Computed values

[PET-OMat-S+D3(BJ) (machine-learned potential)] rhombohedral lanthanum aluminium oxide, +3% biaxial strain in the (0001) plane: cell volume per atom = 11.4 Å³ per atom; vs observed: unstrained LaAlO3 (R-3c): volume 10.85 Å³/atom (diffraction)
[DFT-LDA] Ag (Fm-3m), at 9 GPa: cell volume per atom = 15.1 Å³ per atom; vs observed: Ag (Fm-3m) at ambient pressure: volume 17.05 Å³/atom (293 K, diffraction)
[SevenNet-0 (machine-learned potential)] Ca7 La1 (P-6m2): cell volume per atom = 41.6 Å³ per atom
[DFT (PBEsol)] Ca2Pd2Ge (Fdd2), +1% biaxial strain in the (100) plane: cell volume per atom = 21.2 Å³ per atom
[GFN1-xTB (tight binding)] Ga5NP3As (Imm2): cell volume per atom = 20.7 Å³ per atom
[DFT (PBEsol)] Ca1 Ge1 H1 Ni1 (P4/nmm), -0.5% biaxial strain in the (100) plane: cell volume per atom = 14.6 Å³ per atom; vs observed: unstrained Ca1 Ge1 H1 Ni1 (P4/nmm): volume 15.52 Å³/atom (diffraction)
[DFT (PBE)] Al1 B2 P2 Sb1 (P3m1): cell volume per atom = 17.0 Å³ per atom
[DFT (PBEsol)] AuSn2Sb2 (C222): cell volume per atom = 25.4 Å³ per atom
[PET-MAD-S 1.6 (machine-learned potential)] Cs1 F6 Hf1 K1 (P3m1): cell volume per atom = 17.7 Å³ per atom
[vdW-DF-cx] ordered Cd0.5Mg0.5S (Cm): cell volume per atom = 24.3 Å³ per atom
[PBE+U] Ag1 In1 Mn2 O6 (C2/c): cell volume per atom = 12.6 Å³ per atom
[PET-MAD-S 1.6 (machine-learned potential)] NbNiSi4 (Amm2), at 4 GPa (remark: doubtful: it relaxed to a cell whose proportions differ from the given one's by over 8%): cell volume per atom = 13.0 Å³ per atom
[PBE+D3(BJ)] Pt1 Se1 Te1 (P3m1), P3m1 order with 100% unlike pairs: cell volume per atom = 21.8 Å³ per atom
[PET-MAD-S 1.6 (machine-learned potential)] AuIn2 (Fm-3m): cell volume per atom = 23.7 Å³ per atom; vs observed: volume 22.91 Å³/atom (diffraction)
[r2SCAN+D3(BJ)] CuTe (cupric telluride) (Fm-3m): cell volume per atom = 19.9 Å³ per atom; vs observed: CuTe (Pmmn): volume 21.37 Å³/atom (diffraction)
[PBE+D3(BJ)] SbTaAs2Cl2 (P-6m2): cell volume per atom = 20.8 Å³ per atom
[DFT (PBEsol)] Au2 Cu1 In1 Sn4 (Pmn2_1), at 0.5 GPa: cell volume per atom = 22.8 Å³ per atom
[DFT (PBEsol)] Ba2 O6 Sn1 Ti1 (Fm-3m): cell volume per atom = 13.3 Å³ per atom
[DFT (PBE)] β-Nb2N (P-31m): cell volume per atom = 13.6 Å³ per atom
[DFT (PBEsol)] Hf1 N2 Nb1 (Imma), at 10 GPa: cell volume per atom = 10.6 Å³ per atom
[DFT (PBEsol)] Se (elemental selenium) (Pm-3m): cell volume per atom = 21.6 Å³ per atom; vs observed: Se (P21/c): volume 29.25 Å³/atom (150 K, diffraction)
[optB88-vdW] alpha-silver gallate: cell volume per atom = 12.6 Å³ per atom; vs observed: AgGaO2 (Pna21): volume 13.59 Å³/atom (293 K, diffraction)
[DFT (PBE)] Pb2 W1 (P6_422): cell volume per atom = 22.8 Å³ per atom
[SevenNet-0 (machine-learned potential)] ordered SnS0.5Se0.5 (P4/mmm): cell volume per atom = 26.4 Å³ per atom